Computed values

PBE predicts that tetragonal LuFe$_{9}$Ge$_{2}$ (space group I4$_{1}$/amd, tetragonal) has a heat of formation of -0.12 eV per atom.
PBE+D3(BJ) gives monoclinic PtSSe (space group C2/m, monoclinic) (under biaxial strain of -2.4% in the (001) plane, other dimensions fixed) an E$_{strained}$ − E$_{unstrained}$ of 16.33 meV per atom and a direction-averaged in-plane stress σ$_{ip}$ (positive for tension) of -6.276 GPa.
PBEsol gives SrHfO3 (space group R3m) (at 20 GPa) (remark: without LO-TO splitting) a maximum zone-center phonon frequency (no LO-TO splitting) of 735 1/cm.
revTPSS gives rhombohedral SnGe (space group R$\bar{3}$m, rhombohedral) a mean atomic volume of 29.2 A^3/atom.
PBEsol gives γ-Si3N4 (space group Fd-3m) a minimum optical phonon frequency ω$_{min}$ at the Γ point (imaginary modes negative) of 309.9 1/cm, a relative permittivity ε$_{r}$ (electronic contribution, averaged over directions) of 5.305, a polarization-averaged long-wavelength refractive index of 2.303 and a refractive index difference n$_{e}$ − n$_{o}$ of 0.000. In experiments on Si3N4 (amorphous), the electronic permittivity is 4.2 and the refractive index is 2 (transparent range).
PBE predicts that tetragonal In$_{2}$PN (space group P$\bar{4}$m2, tetragonal) has a bulk modulus B of 82 GPa.
PET-OMAD-S+D3(BJ) (machine-learned potential) gives β-InSe (space group P63/mmc) (-4.5% biaxial strain in the (0001) plane, other dimensions held) an E$_{strained}$ − E$_{unstrained}$ of 35.41 meV per atom and a direction-averaged in-plane stress σ$_{ip}$ (positive for tension) of -5.106 GPa.
LAK gives orthorhombic MgCd$_{2}$Te$_{3}$ (space group Immm, orthorhombic) (remark: doubtful) a density of states N(E) averaged over approximately E$_{F}$ ± 0.2 eV of 0.157 states/eV per atom.
PBEsol gives chalcopyrite CuGaSe$_{2}$ a mean atomic volume of 21.5 A^3/atom. In experiments on CuGaSe2 (I-42d), the volume is 21.76 Å³/atom (293 K, diffraction).
PBE+U gives AgCrAs2O7 (space group C2) a heat of formation of -1.62 eV per atom.
LDA (VWN) gives Mo2Se3Te (space group P3m1) (+1.5% biaxial strain in the (0001) plane, other dimensions held) an orientationally averaged effective hole mass (harmonic average) of 1.031 m₀.
r²SCAN predicts that Ti2CSn MAX phase (space group P63/mmc) (+1.6% biaxial strain in the (0001) plane) has a density of states N(E) averaged over approximately E$_{F}$ ± 0.2 eV of 0.445 states/eV per atom, an E$_{strained}$ − E$_{unstrained}$ of 7.564 meV per atom and a direction-averaged in-plane stress σ$_{ip}$ (positive for tension) of 4.972 GPa.
PBE predicts that wurtzite CdSe (uniaxial strain ε = +1% along [0001]) has a minimum optical phonon frequency ω$_{min}$ at the Γ point (imaginary modes negative) of 31.51 1/cm.
PBE gives orthorhombic Pb$_{2}$FeTaO$_{6}$ (space group Pmm2, orthorhombic) (remark: not the ground state; doubtful: it includes the strain energy of another functional's geometry) a heat of formation of -1.77 eV per atom.
PBEsol gives WC-type NbN (+2.4% biaxial strain parallel to (10$\bar{1}$0)) a density of states N(E) averaged over approximately E$_{F}$ ± 0.2 eV of 0.091 states/eV per atom and a direction-averaged in-plane stress σ$_{ip}$ (positive for tension) of 16.37 GPa.
PBE gives orthorhombic Cr$_{3}$NiB$_{6}$ (space group Amm2, orthorhombic) a mean atomic volume of 7.8 A^3/atom.
PET-OMAD-S (machine-learned potential) predicts that orthorhombic Cu$_{2}$TaNbS$_{6}$ (space group Pmc2$_{1}$, orthorhombic) (uniaxial strain ε = -0.8% along [010]) has a mean atomic volume of 18.9 A^3/atom.
PBEsol gives Ga7P4As2Sb (space group Cm) a mean atomic volume of 21.9 A^3/atom.
PBE predicts that rhombohedral LiBiO$_{3}$ (space group R$\bar{3}$c, rhombohedral) (constrained to the LiNbO$_{3}$ lattice) has a calculated energy band gap of 1.19 eV. As measured, unstrained LiBiO3 (Pccn) has an optical gap of 1.63 eV (diffuse reflectance).
PBEsol predicts that monoclinic GeHf$_{2}$N$_{4}$ (space group Pm, monoclinic) has an average distance from the Hf site to its 4 nearest neighbors of 2.043 angstrom.
rVV10 predicts that hexagonal GaP (space group P6$_{3}$/mmc, hexagonal) has a second-order elastic constant C$_{33}$ of 18.99 GPa, a second-order elastic constant C$_{44}$ of 2.36 GPa and a Poisson's ratio (Hill) of 0.304. Measurements on GaP (F-43m) find a Poisson's ratio of 0.31 (single crystal).
rSCAN predicts that hexagonal TiCo (space group P$\bar{6}$m2, hexagonal) has a density of states N(E) averaged over approximately E$_{F}$ ± 0.2 eV of 1.288 states/eV per atom and a mean magnitude of the group velocity on the Fermi surface of 2.325 10⁵ m/s.
PET-OMat-S (machine-learned potential) gives trigonal CSi$_{2}$ (space group P3m1, trigonal) a mean atomic volume of 12.9 A^3/atom.
RPBE gives monoclinic InScAlN$_{3}$ (space group P2$_{1}$, monoclinic) (constrained to the InGaAlN$_{3}$ lattice) a calculated direct gap E$_{g}$,dir of 3.259 eV.
LDA gives tetragonal SrNbO$_{3}$ (space group P4/mbm, tetragonal) a density of states N(E) averaged over approximately E$_{F}$ ± 0.2 eV of 0.246 states/eV per atom.
r²SCAN gives Ga2AlAs2Sb (space group P3m1) a minimum optical phonon frequency ω$_{min}$ at the Γ point (imaginary modes negative) of 50.60 1/cm.
PBEsol gives Ni4HfZrSi4 (space group Cmmm) a cell length a of 5.266 angstrom, a lattice constant b of 9.613 angstrom, a cell length c of 5.264 angstrom, a density of 7.688 g/cm3 and a mean nearest-neighbour (NN) spacing of 2.369 angstrom.
PBE predicts that Al4N3F3 (space group C2) (-1% biaxial strain in the (001) plane) has a mean atomic volume of 9.8 A^3/atom.
PBE gives orthorhombic TbCoIn$_{2}$Ga$_{2}$ (space group Cmcm, orthorhombic) a cell length a of 4.361 angstrom, a lattice constant b of 16.13 angstrom and a cell length c of 6.865 angstrom.
HSE06 gives a free-standing 2D crystal of SnSiSSe$_{3}$ (both in-plane lattice constants changed by -1.2%) a calculated direct gap E$_{g}$,dir of 1.436 eV.
MACE-MPA-0 (machine-learned potential) gives trigonal Ti$_{2}$Co$_{2}$NiSi$_{4}$ (space group P3m1, trigonal) (+0.75% biaxial strain parallel to (11$\bar{2}$0)) a mean atomic volume of 14.0 A^3/atom.
PBEsol predicts that tetragonal HfSiO$_{4}$ (space group P$\bar{4}$m2, tetragonal) has a heat of formation of -2.73 eV per atom. In experiments on HfSiO4 (I41/amd), the formation enthalpy is -2050 kJ/mol (powder, 298 K, drop solution calorimetry).